Simulation summary

Within DFT-LDA, Ag2RhTi in I4/mmm is found to have a ΔE_f of -0.23 eV atom⁻¹. Fe2Mn3 in P4/mmm was studied in MEAM (force field), where its lowest zone-centre optic mode frequency (negative when imaginary) equals 80.23 1/cm. Within spline MEAM (force field), α-W (uniaxial [110] strain of +2.25%) is found to have a volume per atom of 16.4 Å³ per atom. In experiments on unstrained W (Im-3m), the volume is 15.85 Å³/atom (diffraction). Al3Au4Hf in P4/mmm was studied in DFT (PBEsol), where its DOS within ~0.2 eV of E_F equals 0.250 states/eV per atom, its G_VRH equals 30.09 GPa, its polycrystalline Young's modulus (Hill) equals 84.44 GPa, its elastic constant C11 equals 195.8 GPa, its elastic constant C12 equals 103.9 GPa and its elastic constant C13 equals 131.6 GPa. AlNbTaTi in F-43m (at the lattice parameters of TiTaMoAl) was studied in AM05, where its DOS within ~0.2 eV of E_F equals 0.853 states/eV per atom and its avg. Fermi velocity v_F equals 3.080 10⁵ m/s. thortveitite-type Sc2Ge2O7 in C2/m (-3% biaxial strain in the (100) plane) was studied in MACE-MPA-0 (machine-learned potential), where its strain-induced change in total energy equals 14.28 meV per atom and its average of the two in-plane principal stresses (tension taken as positive) equals -5.921 GPa. Within PET-OMat-S (machine-learned potential), HgZn3S2Te2 in R3m is found to have a lowest zone-centre optic mode frequency (negative when imaginary) of 20.84 1/cm. Bi2O7Te2 in C2/m was studied in DFT (PBEsol), where its incompressibility equals 35 GPa. SrCa3Ag6Ga2 in R3m was studied in DFT (PBEsol) (remark: without LO-TO splitting), where its ω_max(Γ) equals 191 1/cm. BaGa2LaO6 in Fm-3m was studied in OFR2, where its DOS within ~0.2 eV of E_F equals 0.953 states/eV per atom. CoFe3Mg2Sc6 in I4mm was studied in r2SCAN meta-GGA (remark: doubtful: the cells may be in different spin or electronic states, so their differences needn't come from the stated change), where its DOS within ~0.4 eV of E_F equals 0.635 states/eV per atom, its highest zone-center phonon frequency of the computed cell equals 317.6 1/cm and its ΔE_mix vs. P4/mmm MgSc3Co2 and P4/mmm MgSc3Fe2 equals 5.422 meV per atom. ordered BaHf0.5Zr0.5O3 in P4/mmm ((001) in-plane biaxial strain of -1.6%) was studied in r2SCAN meta-GGA, where its a-axis lattice constant equals 5.824 Å, its lattice parameter c equals 4.221 Å, its theoretical density equals 7.427 g/cm³, its average nearest-neighbor distance ⟨d_NN⟩ equals 2.235 Å, its minimum first-shell distance around Zr equals 2.071 Å and its longest Zr bond length in the first coordination shell equals 2.111 Å. Within DFT (PBEsol), CaCsP in P4/nmm is found to have a computed minimum direct band gap of 1.746 eV. Lu3SSb2 in P-3m1 was studied in HSE06 hybrid DFT, where its ΔE_f equals -1.45 eV atom⁻¹. Within DFT (PBEsol), Pb3SeTe2 in Immm ((001) in-plane biaxial strain of +1%) is found to have a strain-induced change in total energy of 1.760 meV per atom and an average of the two in-plane principal stresses (tension taken as positive) of 0.874 GPa. Ti2Ir in I4/mmm was studied in DFT (PBEsol), where its incompressibility equals 197 GPa. Within r²SCAN+D3(BJ), MoSSe in P3m1 is found to have a volume per atom of 19.1 Å³ per atom. Within r2SCAN meta-GGA, AsCaCdSbSr in Cmc21 (uniaxial [100] strain of +1%) is found to have a volume per atom of 29.7 Å³ per atom. BaFeO6Ru in P312 was studied in r2SCAN meta-GGA (remark: doubtful), where its volume per atom equals 14.2 Å³ per atom. Within HSE06 hybrid DFT, Au8F6S in R-3 is found to have a computed minimum direct band gap of 1.637 eV. Sb2V in I4/mcm was studied in HSEsol, where its computed E_g equals 0.00 eV. Within r2SCAN meta-GGA, ordered Ga1.5Al0.5NSb in Cmm2 is found to have a DOS within ~0.4 eV of E_F of 0.234 states/eV per atom and a highest zone-center phonon frequency of the computed cell of 669.2 1/cm. Within optB88-vdW, AgPd3 in Cmmm is found to have a DOS within ~0.4 eV of E_F of 1.111 states/eV per atom. ordered GaP0.6As0.4 in Imm2 was studied in r2SCAN meta-GGA, where its volume per atom equals 21.2 Å³ per atom.